DFT results

argutite (GeO2), +4.5% shear strain between [001] and [100] / PBEsol (remark: without LO-TO splitting) / highest phonon wavenumber at q = 0 (without LO–TO splitting) 819 1/cm [measured: unstrained GeO2 (rutile-type, P42/mnm): highest zone-centre phonon 873 cm⁻¹ (300 K, micro-Raman spectroscopy)]
Ge2Si in P-3m1 / PBEsol / volume per atom 21.8 Å³/atom
PdKCsI3Cl in Pm, no. 6 / r2SCAN+rVV10 (remark: doubtful: it includes the strain energy of another functional's geometry) / ΔEf -1.38 eV per atom
Ga5NAs4 in I-4, no. 82 / GFN1-xTB (tight binding) / single-crystal elastic constant C44 41.25 GPa / Poisson's ratio νH in the Hill approximation 0.275 / HV (empirical estimate) 4.954 GPa / polycrystalline P-wave velocity 4.516 km s⁻¹ / vt (polycrystal) 2.515 km s⁻¹ / θD^el 301.2 K
Sc2Te in I4/mmm, +3% biaxial strain in the (001) plane, other dimensions held / r2SCAN / N(E) within ~0.2 eV of EF 1.023 states/eV per atom / energy relative to the unstrained structure 20.24 meV/atom / mean in-plane stress σ∥ (positive = tensile) 4.359 GPa
Hg3Cd2S3Se2 in Imm2, no. 44, -2.4% biaxial strain in the (001) plane / HSE12s / computed minimum direct band gap 0.777 eV / energy relative to the unstrained structure 4.989 meV/atom / mean in-plane stress σ∥ (positive = tensile) -1.246 GPa
ZnSr2BaSi2O8 in P-3m1, no. 164 / CAM-B3LYP / computed minimum direct band gap 9.726 eV / shear modulus (VRH average) 52.69 GPa / E_VRH 136.7 GPa / single-crystal elastic constant C11 180.0 GPa / single-crystal elastic constant C12 87.58 GPa / single-crystal elastic constant C13 55.76 GPa
SrMoO4 in R-3m, on the lattice of SrUO4 / HSE06 / computed band-gap energy 0.98 eV